With SCAN+rVV10, we obtain for CuAgF6 in P312, no. 149 a net moment of 0.00 μB per atom.
Calculations on GaInBP3 in P63mc, no. 186 with HSE12 yield a calculated band gap of 0.94 eV.
Calculations on AuSr2 in P-3m1, no. 164 with DFT (PBEsol) yield a volume of 40.5 Å³ per atom.
With DFT (r2SCAN), we obtain for Sn2LaNaO6 in R3, no. 146 (remark: doubtful) a hole mass (harmonic mean over directions) of 1.718 m_e.
Calculations on ordered In0.75Ga0.25As in P-4m2, no. 115 with GW (G0W0 from HSE06) yield a calculated smallest direct gap of 0.588 eV. Experimentally, In0.75Ga0.25As (alloy, F-43m) has a band gap of 0.57 eV (12 K, band-to-band photoluminescence peak).
With hybrid DFT (HSE06), we obtain for InZr2C in R3m, no. 160 (in the Nb2InC lattice) a density of states within about 0.2 eV of the Fermi level of 0.208 states/eV per atom and a mean Fermi velocity of 6.424 10⁵ m/s.
With DD-r²SCANH, we obtain for Sr2MgSb2 in Cmc21 a calculated smallest direct gap of 1.967 eV.
Calculations on ordered Sn1.25Si0.75Pb in P3m1, no. 156 (in the Sn5Ge4Si3 lattice) with hybrid DFT (HSE06) yield a calculated band gap of 0.00 eV.
Calculations on half-Heusler HfIrSb in F-43m with DFT-LDA (remark: without LO-TO splitting) yield a top optical phonon of 182 cm⁻¹.
Calculations on AlScO3 in Pmc21, no. 26 with DFT (r2SCAN) yield a mean electron mass of 1.54 electron masses.
Calculations on α-Zr in P63/mmc, no. 194 with WC yield a density of states within about 0.4 eV of the Fermi level of 1.190 states/eV per atom.
Calculations on NiSrSeO6 in P312, no. 149 with HISS+SOC (remark: without LO-TO splitting) yield a top optical phonon of 789 cm⁻¹.